formula & space group & case & theory & remark & result & measured \\
\hline
Sb3Se3O & P6_3/m & - & DFT-r2SCAN & - & lattice parameter along the a axis 8.483 Å; cell parameter along the c axis 5.966 Å; density 5.522 g/cm3; mean distance to the closest neighbouring atom 2.412 Å & - \\
C3H6N10O3 & P1 & at 8 GPa & r²SCAN+D3(BJ) & doubtful & lattice parameter along the a axis 3.743 Å; longest O bond length in the first coordination shell 1.264 Å & C3H6N10O3 (P1): a = 3.994, b = 6.999, c = 7.979 Å (single crystal, 296 K, single-crystal XRD, on the paper's own axes) \\
Fe5Ga2Al & I4/mmm & spins ferromagnetic & DFT-PBEsol & - & lattice parameter along the a axis 4.070 Å; cell parameter along the c axis 11.10 Å; density 8.053 g/cm3; mean distance to the closest neighbouring atom 2.448 Å & - \\
Ag2CoI4 & P-42m & spins parallel & rVV10 & - & lattice parameter along the a axis 6.673 Å; cell parameter along the c axis 5.738 Å; density 5.084 g/cm3; mean distance to the closest neighbouring atom 2.721 Å & - \\
Mo8Cr & I4/mmm & -2% biaxial strain in the (001) plane & DFT-r2SCAN & - & lattice parameter along the a axis 9.169 Å; cell parameter along the c axis 3.166 Å; density 10.23 g/cm3; mean distance to the closest neighbouring atom 2.655 Å; shortest Mo–X distance (X in the first shell) 2.646 Å; longest Mo bond length in the first coordination shell 3.166 Å & - \\
CrRu2ZnGa & Pmmn & - & DFT-PBEsol & - & lattice parameter along the a axis 2.968 Å; lattice parameter b 14.86 Å; cell parameter along the c axis 5.954 Å; density 9.847 g/cm3; mean distance to the closest neighbouring atom 2.550 Å & - \\
chalcopyrite AgGaS2 & I-42d & +1.6% biaxial strain in the (110) plane & DFT-HSE06 & - & lattice parameter along the a axis 5.772 Å; cell parameter along the c axis 10.62 Å; density 4.540 g/cm3; mean distance to the closest neighbouring atom 2.365 Å; shortest S–X distance (X in the first shell) 2.296 Å; longest S bond length in the first coordination shell 2.597 Å & unstrained AgGaS2 (I-42d): density 4.58 g/cm³; unstrained AgGaS2 (chalcopyrite, I-42d): a = 5.755, c = 10.28 Å (298 K) \\
Li2MgBr4 & Cmmm & -0.8% uniaxial strain along [010] & DFT-HSE06 & - & lattice parameter along the a axis 7.843 Å; lattice parameter b 10.96 Å; cell parameter along the c axis 3.867 Å; density 3.577 g/cm3; mean distance to the closest neighbouring atom 2.684 Å; shortest Br–X distance (X in the first shell) 2.653 Å & Li2MgBr4 (Cmmm): a = 7.779, b = 11.043, c = 3.865 Å (318 K, neutron powder diffraction, on the paper's own axes) \\